DFT results

MACE-MPA-0 (machine-learned potential) gives neutral antisite Al on the La sublattice in tetragonal La₂CuZn₄Al₃ (P-4m2) (30-atom supercell, elemental reference states) an E_f of 3.24 eV.
r2SCAN+D3(BJ) predicts that As substituting for Si in NbSiSe (P4/nmm) (1 in 8) has a lattice parameter a of 3.432 Å, a c of 9.329 Å, an avg. dopant–NN distance (8 neighbors) of 2.564 Å and a ΔV/V (per-atom volumes) of 0.583 %.
DFT-LDA gives the (11-20) surface of BaGaGeH (P3m1) (8.6 Å film) a VBM depth below vacuum of 3.56 eV.
BEEF-vdW gives a neutral Al vacancy (site 3 of 5) in La2AgAl7 (P-4m2) (40-atom cell, from the pure elements) an E_f of 0.84 eV.
rMS-RPBEl gives neutral antisite Zr on the Ta sublattice (site 3 of 5) in monoclinic Zr₃Ta₅C₈ (Cm) (48-atom supercell, elemental reference states) (remark: doubtful: it includes the strain energy of another functional's geometry) an E_f of -0.67 eV.
HSE gives monoclinic Nb₃WS₈ (Cm) an average DOS within approximately ±0.4 eV of the Fermi level of 0.478 states/eV per atom.
HSE gives rhombohedral Ti₂Ni₂Zn₃ (R-3m) a calculated band-gap energy of 0.00 eV.
HLE17 predicts that tetragonal RbNaO (P4/nmm) has a calculated band-gap energy of 3.25 eV.
r²SCAN predicts that orthorhombic MoGe₂ (Pnma) has a cell volume per atom of 15.7 A^3/atom. Experiment gives it a volume of 15.65 Å³/atom (diffraction).
rVV10 predicts that F substituting for S (next to 1 Mo and 2 Nb) in NbMo2ReS8 (Pmm2) (1 in 16) has an average DOS within approximately ±0.4 eV of the Fermi level of 0.369 states/eV per atom.
SG4 predicts that the (010) surface of RuBiAs (P21/c) (12.9 Å film) has an E_vac − E_F of 4.33 eV.
HSE gives a neutral Nb-on-Ru antisite in NbMnRuIr (F-43m) (32-atom cell, from the pure elements) (remark: doubtful: it includes the strain energy of another functional's geometry) an E_f of 1.28 eV.
r²SCAN predicts that a film with its surfaces parallel to the (110) planes of HfPtNiIn (approx. thickness 9 Å, Cd instead of the outermost In) has an E_vac − E_F of 4.25 eV.
r2SCAN+rVV10 predicts that a (11-20)-oriented surface of hexagonal KCrO₂ (P6₃/mmc) (7.6-Å-thick slab) (remark: not the ground state) has a conduction band minimum below the vacuum level of 1.01 eV.
BLYP gives MgYZn (P-62m) an average DOS within approximately ±0.2 eV of the Fermi level of 0.846 states/eV per atom.
AM05 predicts that Pb-site Bi (site 2 of 3) in trigonal Pb₆STe₅ (P-3m1) (substituted fraction x = 1/24) (remark: doubtful: it includes the strain energy of another functional's geometry) has an energy of substitution of 0.76 eV.
r²SCAN predicts that SrCa7N4H4 (R3m) has a density of 2.697 g/cm3, an average distance from each atom to its closest neighbor of 2.465 Å, a lattice parameter a of 7.213 Å, a c of 17.56 Å, a mean bond length at the Sr site for 6-fold coordination of 2.601 Å and a mean bond length at the Ca site for 6-fold coordination of 2.544 Å.
r²SCAN predicts that a (0001)-oriented surface of hexagonal Ca₃WN₃ (P6₃/m) (12.5-Å-thick slab) (remark: doubtful: the reference from which the result counts may be unsound) has a γ_surf of 0.65 J/m2.
vdW-DF2 predicts that Hf substituting for Nb in Nb2Co2GaSb (I-42d) (1 in 8) has a calculated largest spacing between adjacent energy levels near the Fermi level of 0.704 eV and a calculated ε(lowest unoccupied) − ε(highest occupied) of 0.000 eV.
GGA-PBEsol predicts that the (100) surface of CaMg2Cu2 (I4/mmm) (6.2 Å film) has a calculated band-gap energy of 0.00 eV.
r2SCAN+SOC gives Se-site As (site 3 of 6) in monoclinic NbWMoSe₆ (Cm) (substituted fraction x = 1/18) (remark: doubtful: it includes the strain energy of another functional's geometry) an energy of substitution of 1.55 eV.
DFT-LDA gives a neutral Pt-site vacancy (site 2 of 4) in tetragonal Ca₂ScPt₇P₃ (I-4m2) (26-atom supercell, elemental reference states) (remark: doubtful: it includes the strain energy of another functional's geometry) an E_f of 1.96 eV.
TM predicts that Ge substituting for In in chalcopyrite AgInS2 (I-42d) (1 in 8) has a calculated largest spacing between adjacent energy levels near the Fermi level of 0.404 eV and a calculated ε(lowest unoccupied) − ε(highest occupied) of 0.000 eV. When undoped AgInS2 (chalcopyrite, I-42d) is measured, the band gap is 1.87 eV (direct).
HSE predicts that In-site Pb (site 2 of 3) in monoclinic BiIn₃Se₆ (P2₁/m) (substituted fraction x = 1/12) (remark: doubtful: it includes the strain energy of another functional's geometry) has an energy of substitution of 1.14 eV.